Within DFT-r2SCAN, a B substitutional on Si in ordered Si<sub>0.5</sub>Ge<sub>0.5</sub> (P3m1) (1 in every 18 substituted) is found to have a calculated largest energy gap near the Fermi level of 0.526 eV and a calculated occupied-unoccupied gap of 0.000 eV. Experiment gives Si0.5Ge0.5 (alloy, amorphous) an optical gap of 1.45 eV (film, hydrogenated a-Si,Ge:H, about 50 at.% Ge, glow discharge, Tauc plot).
Within PBE+D3(BJ), Cl(I) (next to 3 Mn) in I4 Mn1 Pb1 (R3̄m, no. 166) (1 in 16) is found to have a calculated largest energy gap near the Fermi level of 1.326 eV and a calculated occupied-unoccupied gap of 1.326 eV.
Within PBEsol0, Pb5SeTe4 (I4/mmm) is found to have a calculated largest energy gap near the Fermi level of 1.374 eV and a calculated occupied-unoccupied gap of 1.374 eV.
H4NF (P63mc) was studied in RPBE, where its calculated largest energy gap near the Fermi level equals 6.180 eV and its calculated occupied-unoccupied gap equals 6.180 eV.
Within WC, Br substituting for S (site 3 of 4) in CdZn3S4 (P3m1) (1 in 16) is found to have a calculated largest energy gap near the Fermi level of 1.307 eV and a calculated occupied-unoccupied gap of 0.000 eV. Experiment gives Cd0.25Zn0.75S (alloy, P63mc) a band gap of 3.2 eV (film, optical absorption).
Within DFT-PBEsol, Al substituting for Ge in GeSiN2O (P1) (1 in 7) (remark: doubtful: it relaxed to a cell whose proportions differ from the given one's by over 8%) is found to have a calculated largest energy gap near the Fermi level of 3.543 eV and a calculated occupied-unoccupied gap of 0.000 eV.
Within DFT-PBEsol, tetragonal Cl₆Cs₂LiSb (P4/mmm, no. 123) is found to have a calculated largest energy gap near the Fermi level of 0.964 eV and a calculated occupied-unoccupied gap of 0.964 eV.
Mg<sub>4</sub>H<sub>7</sub>F (Amm2) was studied in PBE+D3, where its calculated largest energy gap near the Fermi level equals 3.989 eV and its calculated occupied-unoccupied gap equals 3.989 eV.
Neutral O in an interstitial position in 6H-silicon carbide (P6<sub>3</sub>mc) (48-atom host supercell) was studied in HSE06@PBE, where its calculated largest energy gap near the Fermi level equals 2.482 eV and its calculated occupied-unoccupied gap equals 2.482 eV. As measured, undoped SiC (α (mainly 6H), P63mc) has a band gap of 2.86 eV (298 K).
half-Heusler ScPdSb (F-43m) was studied in DFT-HSE06, where its calculated largest energy gap near the Fermi level equals 0.478 eV and its calculated occupied-unoccupied gap equals 0.478 eV. In the lab, it shows a band gap of 0.23 eV.
Within r2SCAN0, a neutral N interstitial in Zr3Si3N8 (R3) (28-atom cell) (remark: doubtful: the k-mesh, or the interpolation on it, may be too coarse) is found to have a calculated largest energy gap near the Fermi level of 3.711 eV, a net spin magnetic moment per cell of 0.250 Bohr magnetons and a largest on-site spin moment of 0.074 Bohr magnetons.
Neutral H in an interstitial position in ReO3-type tungstic oxide (32-atom host supercell) was studied in HSE03, where its calculated largest energy gap near the Fermi level equals 0.682 eV, its calculated occupied-unoccupied gap equals 0.682 eV, its net spin magnetic moment per cell equals 0.999 Bohr magnetons and its largest on-site spin moment equals 0.389 Bohr magnetons. In the lab, undoped WO3 (phase not stated) shows a band gap of 2.8 eV (indirect, approximate).
Within DFT-PBEsol, an I substitutional on Cl (9-fold site) in BaSrF<sub>2</sub>Cl<sub>2</sub> (Imma) (1 in every 8 substituted) is found to have a calculated largest energy gap near the Fermi level of 4.912 eV and a calculated occupied-unoccupied gap of 4.912 eV.
Within DFT-PBEsol, a neutral Sn-on-S antisite (next to 2 Sn and 1 Zr) in ZrSnS4 (Imma) (24-atom cell) is found to have a calculated largest energy gap near the Fermi level of 0.462 eV and a calculated occupied-unoccupied gap of 0.462 eV.
Ge<sub>3</sub>N<sub>4</sub> (germanium(IV) nitride) (I-43d) was studied in SCAN, where its calculated largest energy gap near the Fermi level equals 2.173 eV and its calculated occupied-unoccupied gap equals 2.173 eV.
Sn2PtS6 (P-3m1) was studied in PBE+D3(BJ), where its calculated largest energy gap near the Fermi level equals 0.623 eV and its calculated occupied-unoccupied gap equals 0.623 eV.
alpha-cristobalite silicon dioxide was studied in TPSS, where its calculated largest energy gap near the Fermi level equals 6.021 eV and its calculated occupied-unoccupied gap equals 6.021 eV. Experiment gives SiO2 (phase not stated) a band gap of 9.0 eV (indirect).
the cadmium tin fluoride CdSnF<sub>6</sub> (R-3) (biaxially strained by +1.2% in the (0001) plane) was studied in HSE06@PBE, where its calculated largest energy gap near the Fermi level equals 6.035 eV and its calculated occupied-unoccupied gap equals 6.035 eV.
Within DFT-PBEsol, a neutral missing Mg atom (site 2 of 2) in ordered Mg<sub>0.75</sub>Cd<sub>0.25</sub>F<sub>2</sub> (P2/m) (24-atom host supercell) is found to have a calculated largest energy gap near the Fermi level of 4.800 eV and a calculated occupied-unoccupied gap of 0.000 eV.
Within PBE0@PBE, chalcopyrite NaPN<sub>2</sub> (I-42d) is found to have a calculated largest energy gap near the Fermi level of 6.888 eV and a calculated occupied-unoccupied gap of 6.888 eV.
GeSi<sub>2</sub>O<sub>6</sub> (C2) was studied in DFT-HSE06, where its calculated largest energy gap near the Fermi level equals 6.467 eV and its calculated occupied-unoccupied gap equals 6.467 eV.
Sb substituting for S (site 5 of 5) in Mo4S5Se3 (P3m1) (1 in 15) was studied in r2SCANh (remark: doubtful: the moment doesn't fit the electron count, so bands are partly filled on this k-mesh), where its calculated largest energy gap near the Fermi level equals 0.505 eV, its calculated occupied-unoccupied gap equals 0.000 eV, its net spin magnetic moment per cell equals 0.778 Bohr magnetons and its largest on-site spin moment equals 0.111 Bohr magnetons.
Within PBEsol0, neutral interstitial O in ordered Sn<sub>0.5</sub>Ge<sub>0.5</sub>O (P4/nmm) (32-atom host supercell) is found to have a calculated largest energy gap near the Fermi level of 2.532 eV and a calculated occupied-unoccupied gap of 2.532 eV.
A P substitutional on Se (site 1 of 3) in hafnium zirconium selenide Hf<sub>2</sub>ZrSe<sub>6</sub> (P-3m1) (1 in every 24 substituted) was studied in DFT-HSE06, where its calculated largest energy gap near the Fermi level equals 0.245 eV and its calculated occupied-unoccupied gap equals 0.000 eV.
An O substitutional on N (next to 1 Al and 3 Ga) in gallium aluminum nitride GaAl<sub>2</sub>N<sub>3</sub> (P6<sub>3</sub>mc) (O doping level: 4.17%) was studied in DFT-r2SCAN, where its calculated largest energy gap near the Fermi level equals 2.919 eV and its calculated occupied-unoccupied gap equals 0.000 eV. In the lab, GaAl2N3 (alloy, P63mc) shows a band gap of 4.87 eV (film, optical transmittance and reflectance).
Within r2SCAN+D3(BJ), a Ge substitutional on Ga in zinc-blende gallium(III) phosphide (F-43m) (Ge doping level: 12.5%) is found to have a calculated largest energy gap near the Fermi level of 0.834 eV and a calculated occupied-unoccupied gap of 0.000 eV. As measured, undoped GaP (zinc blende, F-43m) has a band gap of 2.26 eV (indirect).
Within PBE0@PBE, an Al substitutional on Ga (site 1 of 5) in ordered GaP<sub>0.4</sub>As<sub>0.6</sub> (Cm) (1 in every 15 substituted) is found to have a calculated largest energy gap near the Fermi level of 2.518 eV and a calculated occupied-unoccupied gap of 2.518 eV. In experiments on undoped GaP0.4As0.6 (alloy, F-43m), the band gap is 1.91 eV (300 K).
calcite-type indium orthoborate (R-3c) was studied in HSE06@PBE, where its calculated largest energy gap near the Fermi level equals 4.625 eV and its calculated occupied-unoccupied gap equals 4.625 eV. Experimentally, it has a band gap of 5.4 eV (powder).
Within HSE06@PBE, InGa5N6 (Cm) is found to have a calculated largest energy gap near the Fermi level of 2.226 eV and a calculated occupied-unoccupied gap of 2.226 eV.
Within PBE+D3, GaAlO3 (R3c) is found to have a calculated largest energy gap near the Fermi level of 3.973 eV and a calculated occupied-unoccupied gap of 3.973 eV. Experimentally, GaAlO3 (alloy, R-3c) has a band gap of 6.45 eV (film, XPS energy-loss onset).
Within PBE0@PBE, a neutral P-on-Al antisite (site 4 of 4) in ordered AlP<sub>0.75</sub>Sb<sub>0.25</sub> (Cm) (32-atom host supercell) is found to have a calculated largest energy gap near the Fermi level of 1.369 eV and a calculated occupied-unoccupied gap of 1.369 eV.
Within DFT-r2SCAN, ordered Hf<sub>0.5</sub>Zr<sub>0.5</sub>O<sub>2</sub> (P-4m2) is found to have a calculated largest energy gap near the Fermi level of 4.797 eV and a calculated occupied-unoccupied gap of 4.797 eV.